DFT results

- V6NiBi2 in P-62m, #189, cell parameters taken from Ti6NiBi2: r²SCAN (remark: doubtful) density of electronic states g(E) within roughly 0.2 eV on either side of the Fermi level 1.034 states/eV per atom, spin polarization P close to the Fermi level -6.28 %, isotropic shear modulus μ (Hill approximation) 28.52 GPa, Hill Young's modulus E_H 73.79 GPa, c11 97.07 GPa, c12 52.32 GPa
- Ta3VRh2 in Fmm2: r²SCAN density of electronic states g(E) within roughly 0.2 eV on either side of the Fermi level 0.800 states/eV per atom
- Fe2B (iron hemiboride) in I4/mcm, #140, 1.5 GPa: DFT-LDA density of electronic states g(E) within roughly 0.2 eV on either side of the Fermi level 0.884 states/eV per atom, spin polarization P close to the Fermi level -5.34 %, highest spin moment of any atom 1.555 μB [experiment: Fe2B (tetragonal CuAl2-type, I4/mcm) at ambient pressure: ordered moment 1.9 μB (for Fe)]
- La2PdPtGe2N2 in P-4m2, #115, under uniaxial strain of -1.6% in the [110] direction: GGA-PBEsol density of electronic states g(E) within roughly 0.2 eV on either side of the Fermi level 0.374 states/eV per atom, strain energy per atom 2.207 meV atom⁻¹, σ_uniaxial (tensile > 0) -2.709 GPa
- IrSnSe4 in P2/m, on the lattice of IrSnS4: LDA (VWN) density of electronic states g(E) within roughly 0.2 eV on either side of the Fermi level 0.338 states/eV per atom
- Pd3In in Fm-3m, #225: r²SCAN density of electronic states g(E) within roughly 0.2 eV on either side of the Fermi level 0.377 states/eV per atom, ⟨v_F⟩ 7.088 10⁵ m/s
- Zr4FeNiSb2 in Pm, #6, cell parameters taken from Zr4FeNiAs2: N12 density of electronic states g(E) within roughly 0.2 eV on either side of the Fermi level 0.806 states/eV per atom
- Mn5Co in P-62m, #189, [0001]–[11-20] shear strain: +3%: DFT-LDA density of electronic states g(E) within roughly 0.2 eV on either side of the Fermi level 1.234 states/eV per atom
- LuB2C2 in P4/mbm, #127: GGA-PBEsol density of electronic states g(E) within roughly 0.2 eV on either side of the Fermi level 0.150 states/eV per atom
- YFeB in P4/nmm, #129, biaxially strained by +2% in the (001) plane: GGA-PBEsol density of electronic states g(E) within roughly 0.2 eV on either side of the Fermi level 1.086 states/eV per atom, strain energy per atom 5.126 meV atom⁻¹
- HgMoIr2 in P4/mmm, #123: WC+SOC density of electronic states g(E) within roughly 0.2 eV on either side of the Fermi level 0.568 states/eV per atom, ⟨v_F⟩ 5.655 10⁵ m/s
- La2Pd4GaAl3 in P-4m2, #115, under uniaxial strain of -3.6% in the [001] direction: vdW-DF (remark: doubtful) density of electronic states g(E) within roughly 0.2 eV on either side of the Fermi level 0.600 states/eV per atom
- Hf4ZnGaN2 in P-6m2, +1% uniaxial strain along [11-20]: BEEF-vdW density of electronic states g(E) within roughly 0.2 eV on either side of the Fermi level 0.311 states/eV per atom
- Nb3Mo5 in Imm2, #44: MS1 density of electronic states g(E) within roughly 0.2 eV on either side of the Fermi level 0.496 states/eV per atom
- MoCoSi in P4/nmm: HSE density of electronic states g(E) within roughly 0.2 eV on either side of the Fermi level 0.289 states/eV per atom, isotropic shear modulus μ (Hill approximation) 148.1 GPa, Hill Young's modulus E_H 374.9 GPa, ΔE (vs. Pnma phase) 53.22 meV atom⁻¹, Poisson's ratio ν_H in the Hill approximation 0.266, longitudinal sound speed in the polycrystalline material 7.520 km/s
- YPd5Se in P4/mmm, #123, under uniaxial strain of -1.5% in the [001] direction: GGA-PBEsol density of electronic states g(E) within roughly 0.2 eV on either side of the Fermi level 0.444 states/eV per atom, strain energy per atom 1.177 meV atom⁻¹, σ_uniaxial (tensile > 0) -1.439 GPa
- ordered Zr0.5Ti0.5Se2 in P2/m, #10: DFT-LDA density of electronic states g(E) within roughly 0.2 eV on either side of the Fermi level 0.254 states/eV per atom
- PtWTe4 in R-3m, #166: rev-vdW-DF2 density of electronic states g(E) within roughly 0.2 eV on either side of the Fermi level 0.474 states/eV per atom
- TeO2Br2 in P4/mmm, #123: LAK density of electronic states g(E) within roughly 0.2 eV on either side of the Fermi level 0.467 states/eV per atom
- In6CN2 in C2/m, #12: BLYP density of electronic states g(E) within roughly 0.2 eV on either side of the Fermi level 0.243 states/eV per atom
- LuNi4Ga2Al in R-3m, -0.5% biaxial strain in the (10-10) plane: SG4 density of electronic states g(E) within roughly 0.2 eV on either side of the Fermi level 0.487 states/eV per atom
- Ti2Ag in I4/mmm, #139, under uniaxial strain of -0.75% in the [001] direction: GGA-PBEsol density of electronic states g(E) within roughly 0.2 eV on either side of the Fermi level 0.683 states/eV per atom, ⟨v_F⟩ 3.319 10⁵ m/s
- Sr4Au3Sb in I4/mmm, #139, biaxially strained by +1% in the (001) plane: rev-vdW-DF2 density of electronic states g(E) within roughly 0.2 eV on either side of the Fermi level 0.557 states/eV per atom
- ZnSbAs in P3m1, #156, cell parameters taken from HgSbAs: MS0 density of electronic states g(E) within roughly 0.2 eV on either side of the Fermi level 0.378 states/eV per atom